Simulation summary

## LiAgAl2Se4 (I-4), Sn substituting for Al (site 2 of 2), 1 in 8
DD-PBE0 results
calculated widest gap near the Fermi level: 1.325 eV
calculated gap between filled and empty levels: 0.663 eV
net spin moment of the cell: 1 μB
largest spin moment on one atom: 0.168 μB

## Cd5B3O9F (No. 8), neutral missing Cd atom (VCd) (next to 6 O), 36 atoms per supercell
r²SCAN0 results
calculated widest gap near the Fermi level: 3.027 eV
calculated gap between filled and empty levels: 1.112 eV
net spin moment of the cell: 2 μB
largest spin moment on one atom: 0.467 μB

## CsY2F7 (No. 65), neutral missing F atom (VF) (site 3 of 3), 40 atoms per supercell
HSE06 results
calculated widest gap near the Fermi level: 6.644 eV
calculated gap between filled and empty levels: 1.615 eV
net spin moment of the cell: 1 μB
largest spin moment on one atom: 0.062 μB

## wurtzite-derived Zn3WN4, vanadium incorporated on the W sublattice, site fraction 1/4
HSE06 results
calculated widest gap near the Fermi level: 3.550 eV
calculated gap between filled and empty levels: 0.000 eV
experiment: undoped Zn3WN4 (Pmn21): band gap = 4.0 eV (powder, diffuse reflectance)

## GeGa4Se7 (No. 7), neutral missing Se atom (VSe) (site 6 of 7), 48 atoms per supercell
HISS results
calculated widest gap near the Fermi level: 2.202 eV
calculated gap between filled and empty levels: 2.202 eV

## CaAsN (No. 11)
PBE0-1/3 results
calculated widest gap near the Fermi level: 0.835 eV
calculated gap between filled and empty levels: 0.835 eV

## BaCuPS4 (No. 82), Zn incorporated on the Cu sublattice (ZnCu), site fraction 1/4
HSE06 results
calculated widest gap near the Fermi level: 3.035 eV
calculated gap between filled and empty levels: 0.000 eV

## InAl3P2Sb2 (Cmm2), Ge substituting for Sb, 1 in 8
HSE06 results
calculated widest gap near the Fermi level: 0.691 eV
calculated gap between filled and empty levels: 0.000 eV